DFT results

HfSiC2 [P-6m2, hexagonal] was studied in rev-vdW-DF2, where its volume equals 13.1 Å³ per atom.
AgAl intermetallic [P-6m2, hexagonal] (+2.4% uniaxial deformation along [0001], cell otherwise fixed) was studied in PBE (remark: doubtful), where its energy relative to the unstrained cell equals 4.839 meV/atom.
Pr3CoGe2 (praseodymium cobalt germanide) [Pnma, orthorhombic] was studied in PBE, where its lattice constant a equals 12.04 Å, its lattice constant b equals 4.265 Å and its lattice constant c equals 11.66 Å. Experiment gives Pr3CoGe2 (Pnma) a = 11.896, b = 4.283, c = 11.317 Å (polycrystal, 2 K, neutron powder diffraction, on the paper's own axes).
Within PBEsol, CoAuSi2 (cobalt gold silicide) [Pmn21, orthorhombic] (ε_[100] = -2.4%, uniaxial) is found to have a density of states within about 0.2 eV of the Fermi level of 0.376 states/eV per atom.
Within PBEsol, CsCl-type OsSi (+4.5% [110]/[001] shear strain) is found to have a shear stress of 4.303 GPa.
Within WC, CrFeAs2 [P-3m1] (+0.5% biaxial strain in the (0001) plane) is found to have a net magnetic moment of 0.62 μB per atom.
Within HSE06@PBE, Ca2Pb intermetallic [Fm-3m, cubic] is found to have a calculated smallest direct gap of 1.313 eV. Experimentally, Ca2Pb (PbCl2 type, Pnma) has a band gap of 0.46 eV.
Within MACE-MPA-0 (machine-learned potential), K2La2Ti3O10 [I4/mmm] (+1.6% biaxial strain in the (110) plane, other dimensions held) is found to have an energy relative to the unstrained cell of 4.318 meV/atom and a mean in-plane stress, positive in tension of 2.998 GPa.
alpha-AlLiO2 [R-3m, rhombohedral] was studied in PBEsol, where its density equals 3.401 g/cm³, its mean distance to the nearest neighbour equals 1.961 Å, its lattice constant a equals 2.803 Å, its lattice constant c equals 14.19 Å and its mean distance from the Al site to its 6 nearest neighbours equals 1.915 Å. In the lab, it shows a density of 3.41 g/cm³ (α) and a = 2.799, c = 14.18 Å.
Within PBEsol, Sr3PCl3 [Pm-3m, cubic] (keeping the Ca3PCl3 lattice) is found to have a lowest optical phonon at the zone centre (negative if imaginary) of -27.42 cm⁻¹ and a birefringence (extraordinary less ordinary index) of 0.000.
B6N5As [R32, rhombohedral] (external pressure of 3 GPa) was studied in GFN1-xTB (tight binding), where its calculated smallest direct gap equals 1.976 eV.
Within r²SCAN, Fe3Co4Ni2Si3 (iron cobalt nickel silicide) [P-3m1, trigonal] is found to have a net magnetic moment of 1.29 μB per atom.
ordered In0.5Ga0.5Te [R3m, rhombohedral] was studied in PBE (remark: doubtful: it includes the strain energy of another functional's geometry), where its formation energy equals -0.32 eV per atom.
Within PET-OMat-S (machine-learned potential), MoZrN2 (molybdenum zirconium nitride) [P4/mmm, tetragonal] is found to have a lowest optical phonon at the zone centre (negative if imaginary) of -163.3 cm⁻¹.
Within PBEsol, Co3Cu2 intermetallic [P-3m1, trigonal] (ε_[0001] = +2.4%, uniaxial) is found to have a mean transverse strain of -0.497 %.
CoNi3Si8 (cobalt nickel silicide) [C2/m, monoclinic] (ε_[010] = +0.5%, uniaxial) was studied in PBE, where its density of states within about 0.4 eV of the Fermi level equals 0.193 states/eV per atom.